First-principles data

Within MS2, the (101) surface of BaCu2As2 (I4/mmm) (11.8 Å film) (remark: doubtful: it includes the strain energy of another functional's geometry) is found to have a γ_surf of 0.70 J m⁻².
Experiment gives CdSe (P63mc) an electron affinity of 4.95 eV (approximate value). cubic cadmium selenide(110) surface (F-43m, No. 216) (8.6 Å thin film) was studied in PBEsol+D3(BJ), where its electron affinity χ equals 4.35 eV.
Lu2Si4TaNbO16 (P-4m2, No. 115) was studied in DFT-r2SCAN, where its directionally averaged hole effective mass (harmonic mean) equals 2.453 m_e.
Within AM05, CdInGaSe4 (I-4, No. 82) (remark: doubtful: it includes the strain energy of another functional's geometry) is found to have an E_mix (ref. CdIn2Se4 and CdGa2Se4, both I-4) of -0.437 meV per atom.
A (010) film of WMoSi4 (about 8 Å thick ({001} on the underlying tetragonal axes), with Ge for the outermost Si) was studied in LDA (VWN) (remark: doubtful), where its DOS within ~0.2 eV of E_F equals 0.552 states/eV per atom.
Within DFT-PBE, zinc-blende tin carbide is found to have a mean atomic volume of 16.6 Å³/atom.
Within DFT-PBE, HfZr2N3(10-10) surface (P-3m1, No. 164) (8.3 Å thin film) (remark: doubtful: it includes the strain energy of another functional's geometry) is found to have a γ_surf of 2.61 J m⁻².
Within DFT-PBEsol, strontium disilicide(11-20) surface (R-3m, No. 166) (3.9 Å thin film) is found to have a γ_surf of 0.82 J m⁻².
Within r²SCAN+D4, substitutional phosphorus on the tellurium site (site 1 of 5) in a sheet of BiSb3SeTe5 (doped with 20% phosphorus) is found to have a computed largest E_g near the Fermi energy of 0.946 eV and a computed HOMO-LUMO energy gap ΔE_HL of 0.000 eV.
TiVCo2Si2(100) surface (Pmn21, No. 31) (5.4 Å thin film) was studied in DFT-r2SCAN, where its DOS within ~0.2 eV of E_F equals 0.942 states/eV per atom.
Experimentally, NiSi (Pnma) has a work function of 4.84 eV. Within DFT-PBE, MnP-type nickel monosilicide(100) surface (Pnma, No. 62) (5.1 Å thin film) is found to have a vacuum work function of 4.88 eV.
Within DFT-r2SCAN, TiGeSi(010) surface (Imm2, No. 44) (8.7 Å thin film) is found to have a vacuum work function of 4.27 eV.
The (10-10) surface of Fe2Ni (P-3m1) (13.5 Å film) was studied in PET-OMat-S (machine-learned potential), where its γ_surf equals 2.24 J m⁻².
GeSi9 (Cm) was studied in BLYP, where its computed band-gap energy equals 0.70 eV.
Experiment gives undoped Li3N (hexagonal alpha-Li3N, P6/mmm) a band gap of 2.18 eV (single crystal, optical measurement). Within DFT-PBEsol, substitutional platinum on the lithium site (2-fold site) in lithium nitride (P6/mmm, No. 191) (doped at 1 in 24, biaxially strained by +1% in the (0001) plane) is found to have a computed largest E_g near the Fermi energy of 0.268 eV and a computed HOMO-LUMO energy gap ΔE_HL of 0.000 eV.
Within rev-vdW-DF2, a 2D sheet of GeIn2Te4 (R-3m, No. 166) (1 ML) is found to have a vacuum work function of 5.36 eV.